Zr3Ir in Pm-3n, No. 223
functional: DFT (LDA)
computed energy gap: 0.00 eV
measured: Zr3Ir (I-42m): band gap 0 eV (a metal, no gap)

ordered Ga0.5Al0.5Sb(100) in Pmn21, No. 31, 17.3 Å thick layer
functional: DFT-PBEsol
computed energy gap: 0.69 eV

Ag2CdSiSeTe3 in Cm, (010) surface, 4.4 Å film
functional: hybrid DFT (HSE06)
computed energy gap: 2.52 eV

Sc3Ru2Ir in P4/mmm, No. 123
functional: r2SCAN-L
computed energy gap: 0.00 eV

Ag3Al(001) in C2/c, No. 15, 9.4 Å thick layer
functional: mBEEF
computed energy gap: 0.00 eV

Ni4CuSn in C2/m, No. 12
functional: vdW-DF
computed energy gap: 0.00 eV

VB in Pnma
functional: r2SCAN+SOC
computed energy gap: 0.00 eV
measured: VB (Cmcm): band gap 0 eV (metallic, no gap)

BSe in Fmm2, No. 42
functional: rVV10
computed energy gap: 1.74 eV

Sr2AlBiO6 in I4/m, No. 87
functional: HISS
computed energy gap: 3.35 eV

ZnP2 in Pna21, (100) surface, 13.8 Å film
functional: hybrid DFT (HSE06)
computed energy gap: 2.17 eV
measured: bulk ZnP2 (P41212): band gap 2.14 eV (300 K, indirect absorption edge)

Ti6C2N(100) in P42/mnm, No. 136, 7.4 Å thick layer
functional: DFT (LDA)
computed energy gap: 0.00 eV

ordered Mg0.5Cd0.5S in Pmmn, No. 59
functional: MS2
computed energy gap: 1.63 eV

CaYPt2, (110) thin film, thickness: approx. 10 Å, indexing: ordered cell, substitution: Cd for outermost Ca
functional: HISS
computed energy gap: 0.00 eV

LaYBi2(11-20) in R-3m, No. 166, 11.3 Å thick layer
functional: DFT-PBEsol
computed energy gap: 0.00 eV

Cu2HgSiS3Se(010) in Cm, No. 8, 7.8 Å thick layer
functional: HSE12s+SOC
computed energy gap: 2.32 eV

Ta2PdAl3(10-10) in P63/mmc, No. 194, 8.9 Å thick layer
functional: hybrid DFT (HSE06)
computed energy gap: 0.00 eV